Simulation summary

HfGeO4 (space group Cmmm) by DFT (PBEsol) → D_calc 7.983 g/cc, ⟨d_NN⟩ 1.937 angstrom, cell parameter a 6.500 angstrom, cell parameter along the b axis 6.627 angstrom, c-axis length 3.043 angstrom, mean distance between the germanium site and the 6 closest atoms 1.933 angstrom
tetragonal B2PN (space group No. 115) by DFT (PBE) → D_calc 3.150 g/cc, ⟨d_NN⟩ 1.741 angstrom, cell parameter a 2.907 angstrom, c-axis length 4.155 angstrom, mean distance between the boron site and the 4 closest atoms 1.792 angstrom
orthorhombic HgPbO3 (space group No. 63) by DFT (PBEsol) → D_calc 10.67 g/cc, ⟨d_NN⟩ 2.202 angstrom, cell parameter a 3.631 angstrom, cell parameter along the b axis 13.93 angstrom, c-axis length 5.610 angstrom, mean distance between the lead site and the 6 closest atoms 2.267 angstrom
cubic BeY3PS4 (space group No. 215), -3% (001) biaxial strain by DFT (PBE) → D_calc 3.660 g/cc, ⟨d_NN⟩ 2.358 angstrom, distance from sulfur to the closest atom in its first coordination shell 2.042 angstrom, maximum distance from S to its first-shell neighbors 2.042 angstrom, perpendicular strain ε_⊥ along the (001) normal 3.586 %
cubic K3Sb (space group No. 225) by DFT (PBEsol) → D_calc 2.708 g/cc, ⟨d_NN⟩ 3.624 angstrom, cell parameter a 8.370 angstrom, mean distance between the antimony site and the 8 closest atoms 3.624 angstrom [lab value: density 2.59 g/cm³ (cubic, BiF3 type, X-ray density), a = 8.49 Å]
tetragonal CaPbSn2O6 (space group No. 123) by DFT (PBE) → D_calc 7.035 g/cc, ⟨d_NN⟩ 2.206 angstrom, cell parameter a 4.092 angstrom, c-axis length 8.188 angstrom, mean distance between the tin site and the 6 closest atoms 2.047 angstrom
NiAs-type PtSb (space group P63/mmc) by DFT (PBE) → D_calc 12.29 g/cc, ⟨d_NN⟩ 2.789 angstrom, cell parameter a 4.221 angstrom, c-axis length 5.548 angstrom, mean distance between the platinum site and the 8 closest atoms 2.797 angstrom [lab value: a = 4.13 Å (NiAs type, X-ray diffraction)]
tetragonal ordered In0.5Ga0.5S (space group No. 140), initial structure: P4/ncc by rev-vdW-DF2 → D_calc 4.474 g/cc, ⟨d_NN⟩ 2.469 angstrom, cell parameter a 7.870 angstrom, c-axis length 5.961 angstrom, min. NN distance for Ga 2.304 angstrom
monoclinic In2GaN3 (space group No. 8) by DFT (PBEsol) → D_calc 6.727 g/cc, ⟨d_NN⟩ 2.026 angstrom, cell parameter a 5.900 angstrom, cell parameter along the b axis 10.23 angstrom, c-axis length 5.916 angstrom, conventional-cell β 109.3 deg
monoclinic HfSeTe (space group No. 8), ordered Cm structure with 54% unlike-atom pairs by PBE+D3(BJ) → D_calc 7.934 g/cc, ⟨d_NN⟩ 2.731 angstrom, cell parameter a 12.90 angstrom, cell parameter along the b axis 7.600 angstrom, c-axis length 9.199 angstrom, conventional-cell β 134.4 deg
monoclinic MoTiV2O8 (space group No. 8) by DFT (PBEsol) → D_calc 4.406 g/cc, ⟨d_NN⟩ 1.845 angstrom, cell parameter a 12.20 angstrom, cell parameter along the b axis 3.779 angstrom, c-axis length 6.405 angstrom, conventional-cell β 107.4 deg
η2-AlCu (space group C2/m), started as P-1 by DFT-LDA → D_calc 5.703 g/cc, ⟨d_NN⟩ 2.418 angstrom, cell parameter a 11.84 angstrom, cell parameter along the b axis 4.012 angstrom, c-axis length 6.760 angstrom, conventional-cell β 124.8 deg [lab value: density 5.31 g/cm³ (η)]
orthorhombic PtNi5Si3 (space group No. 38), +1.2% (001) biaxial strain by DFT (PBEsol) → D_calc 9.041 g/cc, ⟨d_NN⟩ 2.290 angstrom, perpendicular strain ε_⊥ along the (001) normal -1.381 %
MoZrS4 (space group P-6m2) by PBE+D3(BJ) → D_calc 4.521 g/cc, ⟨d_NN⟩ 2.484 angstrom, cell parameter a 3.336 angstrom, c-axis length 12.02 angstrom, mean distance between the zirconium site and the 6 closest atoms 2.524 angstrom
hexagonal LuAlO3 (space group No. 194) by DFT (PBE) → D_calc 7.275 g/cc, ⟨d_NN⟩ 1.937 angstrom, cell parameter a 3.385 angstrom, c-axis length 11.50 angstrom, min. NN distance for Al 1.841 angstrom [lab value: a = 3.614, c = 10.5 Å; LuAlO3 (Pnma): density 8.4 g/cm³ (298 K, Ce-activated)]
ZrMoS5 (space group Pm) by DFT (PBE) → D_calc 3.383 g/cc, ⟨d_NN⟩ 2.376 angstrom, cell parameter a 4.799 angstrom, cell parameter along the b axis 4.557 angstrom, c-axis length 7.824 angstrom, conventional-cell β 94.54 deg
KBiSn2O6 (space group Amm2) by DFT (PBEsol) → D_calc 7.056 g/cc, ⟨d_NN⟩ 2.132 angstrom, cell parameter a 8.160 angstrom, cell parameter along the b axis 5.739 angstrom, c-axis length 5.845 angstrom, mean distance between the tin site and the 6 closest atoms 2.063 angstrom
hexagonal close-packed Nb by DFT (PBEsol) → D_calc 8.589 g/cc, ⟨d_NN⟩ 2.829 angstrom, cell parameter a 2.829 angstrom, c-axis length 5.185 angstrom, mean distance between the niobium site and the 12 closest atoms 2.946 angstrom [lab value: Nb (Im-3m): density 8.57 g/cm³ (at STP)]
NaBaSnBiO6 (space group F-43m) by DFT (PBEsol) → D_calc 6.797 g/cc, ⟨d_NN⟩ 2.232 angstrom, cell parameter a 8.295 angstrom, mean distance between the tin site and the 6 closest atoms 2.052 angstrom
monoclinic RuNi3Si4 (space group No. 6) by DFT (PBEsol) → D_calc 6.620 g/cc, ⟨d_NN⟩ 2.301 angstrom, cell parameter a 5.400 angstrom, cell parameter along the b axis 3.035 angstrom, c-axis length 5.961 angstrom, conventional-cell β 90.15 deg
rock-salt ZrC (space group Fm-3m) by DFT (PBEsol) → D_calc 6.758 g/cc, ⟨d_NN⟩ 2.332 angstrom, cell parameter a 4.664 angstrom, mean distance between the carbon site and the 6 closest atoms 2.332 angstrom [lab value: density 6.56 g/cm³ (fcc), a = 4.69 Å (face-centred cubic)]
trigonal PtS2 (space group No. 164) by PBE+D3(BJ) → D_calc 8.316 g/cc, ⟨d_NN⟩ 2.392 angstrom, cell parameter a 3.579 angstrom, c-axis length 4.664 angstrom, mean distance between the sulfur site and the 3 closest atoms 2.392 angstrom [lab value: density 7.85 g/cm³ (hexagonal, 298 K), a = 3.55, c = 5.03 Å (CdI2 type (C6))]
rhombohedral ordered In0.5Ga0.5Te (space group No. 160) by PBE+D3(BJ) → D_calc 5.655 g/cc, ⟨d_NN⟩ 2.697 angstrom, cell parameter a 4.196 angstrom, c-axis length 25.40 angstrom, mean distance between the tellurium site and the 3 closest atoms 2.775 angstrom
zinc blende SnC by DFT (PBE) → D_calc 6.594 g/cc, ⟨d_NN⟩ 2.203 angstrom, cell parameter a 5.087 angstrom, mean distance between the tin site and the 4 closest atoms 2.203 angstrom
AlSb (space group F-43m) by DFT (PBE) → D_calc 4.109 g/cc, ⟨d_NN⟩ 2.693 angstrom, cell parameter a 6.218 angstrom, mean distance between the aluminum site and the 4 closest atoms 2.693 angstrom [lab value: density 4.26 g/cm³ (cubic, 298 K), a = 6.136 Å (sphalerite, 298 K)]
WSnO4 (space group Cmmm) by DFT (PBEsol) → D_calc 8.456 g/cc, ⟨d_NN⟩ 2.007 angstrom, cell parameter a 6.803 angstrom, cell parameter along the b axis 7.015 angstrom, c-axis length 3.017 angstrom, mean distance between the tungsten site and the 6 closest atoms 2.021 angstrom
Rb5PI2 (space group P4/mmm) by DFT (PBEsol) → D_calc 2.434 g/cc, ⟨d_NN⟩ 3.526 angstrom, cell parameter a 6.113 angstrom, c-axis length 13.00 angstrom, mean distance between the iodine site and the 5 closest atoms 3.517 angstrom
ZrVC2 (space group R-3m) by DFT (PBE) → D_calc 6.308 g/cc, ⟨d_NN⟩ 2.185 angstrom, cell parameter a 3.145 angstrom, c-axis length 15.33 angstrom, mean distance between the zirconium site and the 6 closest atoms 2.296 angstrom
hexagonal CdCuPF (space group No. 187) by DFT-LDA → D_calc 5.595 g/cc, ⟨d_NN⟩ 2.237 angstrom, cell parameter a 3.875 angstrom, c-axis length 5.157 angstrom, mean distance between the copper site and the 5 closest atoms 2.374 angstrom
rock-salt ZnO (space group Fm-3m), -1% biaxial strain in the (110) plane by DFT (PBE) → D_calc 6.692 g/cc, ⟨d_NN⟩ 2.147 angstrom, distance from zinc to the closest atom in its first coordination shell 2.147 angstrom, maximum distance from Zn to its first-shell neighbors 2.169 angstrom, perpendicular strain ε_⊥ along the (110) normal 0.939 % [lab value: unstrained ZnO (rock salt, Fm-3m): density 6.91 g/cm³]
trigonal Sc2InBN4 (space group No. 156) by DFT (PBE) → D_calc 4.294 g/cc, ⟨d_NN⟩ 1.920 angstrom, cell parameter a 3.419 angstrom, c-axis length 10.37 angstrom, mean distance between the boron site and the 4 closest atoms 1.878 angstrom
Au3Hg2 (space group C2/m) by DFT (PBEsol) → D_calc 17.84 g/cc, ⟨d_NN⟩ 2.896 angstrom, cell parameter a 9.200 angstrom, cell parameter along the b axis 4.159 angstrom, c-axis length 6.592 angstrom, conventional-cell β 132.9 deg